First-principles data

| Formula | Space group | System | Theory | Remark | Result | experimental value |
|---|---|---|---|---|---|---|
| Sr2Cu3O4Br2 | I4/mmm | -0.5% uniaxial strain along [001] | PBEsol | - | cell parameter a 5.451 Å; c-axis lattice parameter 13.29 Å; density 4.957 g/cc; mean nearest-neighbour (NN) spacing 2.272 Å; min. Sr–1NN distance 2.600 Å; longest Sr–neighbour distance in the first coordination sphere 2.600 Å | unstrained Sr2Cu3O4Br2 (I4/mmm): a = 5.489, c = 13.306 Å (diffraction) |
| Lu<sub>4</sub>Y<sub>2</sub>O<sub>9</sub> | R3 | - | LDA | doubtful: it includes the strain energy of another functional's geometry | enthalpy of formation -3.91 eV/atom | - |
| ordered CuIn<sub>0.5</sub>Al<sub>0.5</sub>O<sub>2</sub> | C2/m | -0.5% uniaxial strain along [100] | PBE | doubtful | hole effective mass (harmonic mean over directions) 3.012 m0 | - |
| AlB<sub>3</sub>N<sub>3</sub>P | Pmm2 | at 3 GPa | LDA | - | computed minimum vertical band gap 1.219 eV | - |
| MnCoPdNi | Pmm2 | +2% biaxial strain in the (010) plane | r²SCAN | - | net spin moment 1.72 μB/atom | - |
| HfTi<sub>2</sub>VO<sub>8</sub> | Pmmm | -3% uniaxial strain along [001], other dimensions held | PBEsol | - | computed band gap 0.00 eV | - |
| α-quartz SiO<sub>2</sub> | - | - | CHGNet 0.3.0 (machine-learned potential) | - | average volume per atom 13.8 Å³/atom | volume 12.54 Å³/atom (diffraction) |
| SnTe | P6<sub>3</sub>/mmc | started as NiAs type | PET-OMAD-S (machine-learned potential) | - | bulk modulus B 38 GPa | SnTe (cubic, Fm-3m): bulk modulus 43.5 GPa (300 K) |
| PbZn<sub>3</sub>S<sub>4</sub> | P3m1 | - | r²SCAN | without LO-TO splitting | highest optical phonon frequency at Γ 336 cm⁻¹ | - |
| ordered MoS<sub>1.5</sub>Se<sub>0.5</sub> | R3m | -3% biaxial strain in the (0001) plane | GFN1-xTB (tight binding) | doubtful: it relaxed to a cell whose proportions differ from the given one's by over 8% | average volume per atom 17.3 Å³/atom | - |
| Sn4S2SeTe | Pm | +1% biaxial strain in the (100) plane, other dimensions held | GLLB-SC | - | effective mass of electrons 0.26 m0 | - |
| anatase TiO<sub>2</sub> | I4<sub>1</sub>/amd | +3% shear strain between [100] and [001] | rigid-ion Morse (force field) | - | lowest Γ-point phonon frequency excluding acoustic modes (imaginary reported as negative) 257.6 cm⁻¹ | - |
| ordered WS<sub>1.25</sub>Se<sub>0.75</sub> | P3m1 | -1% biaxial strain in the (0001) plane | vdW-DF-cx | - | hole effective mass (harmonic mean over directions) 0.910 m0 | - |
| ordered MoS<sub>0.75</sub>Se<sub>1.25</sub> | P3m1 | +1.6% biaxial strain in the (0001) plane | PBE+D3(BJ) | - | strain energy 6.978 meV atom⁻¹; half-trace of the in-plane stress tensor (compression negative) 3.720 GPa | - |
| HfMoN | Pmn2<sub>1</sub> | - | PET-OMAD-S (machine-learned potential) | - | bulk modulus B 233 GPa | - |
| Pt<sub>2</sub>GaSb | Pmn2<sub>1</sub> | - | PBE | - | density of states within about 0.2 eV of the Fermi energy 0.258 states/eV per atom | - |